DFT results

* Cs₃Sc₂AlSb₃H₃ (space group R3, No. 146): PET-MAD-S 1.6+D3(BJ) (machine-learned potential) volume 30.9 Å³ per atom
* PdNi₂Al₃ (space group P4/mmm, No. 123): rev-vdW-DF2 volume 12.7 Å³ per atom
* InGa3Sb4 (space group R3m): r2SCAN volume 30.4 Å³ per atom
* Na2MgZnAs2 (space group P-4m2): HSE06 volume 21.8 Å³ per atom
* MgMoF6 (space group R-3): PBEsol volume 15.1 Å³ per atom
* delafossite AgInO2 (space group R-3m), -1% uniaxial strain along [11-20]: WC volume 14.9 Å³ per atom [measured: unstrained AgInO2 (R-3m): volume 14.63 Å³/atom (diffraction)]
* Ti₂MoAlC₂ (space group P6₃mc, No. 186): PET-OMat-S (machine-learned potential) volume 12.5 Å³ per atom
* Ca₃Cu₂Zn₂P₄ (space group P-3m1, No. 164): PBEsol volume 18.1 Å³ per atom [measured: volume 18.71 Å³/atom (diffraction)]
* ordered In₀.₄Ga₀.₄Al₀.₂P (space group Imm2, No. 44): PET-OMat-S (machine-learned potential) volume 22.9 Å³ per atom
* SnGeC4 (space group P3m1): r2SCAN volume 11.1 Å³ per atom
* ZrNi₂Cu (space group I-4m2, No. 119): PBEsol volume 13.0 Å³ per atom
* KBC (space group P63/mmc): PBEsol volume 11.4 Å³ per atom
* ordered In₀.₅Al₀.₅Se (space group P-1, No. 2): PBEsol volume 25.9 Å³ per atom
* HgBe3S2Se2 (space group Pmm2), -0.8% biaxial strain in the (001) plane: r2SCAN volume 18.1 Å³ per atom
* ScAlO₃ (space group R32, No. 155): MS1 volume 10.2 Å³ per atom [measured: ScAlO3 (Pnma): volume 9.30 Å³/atom (diffraction)]
* CdInSbS (space group Cm, No. 8): PBEsol volume 29.8 Å³ per atom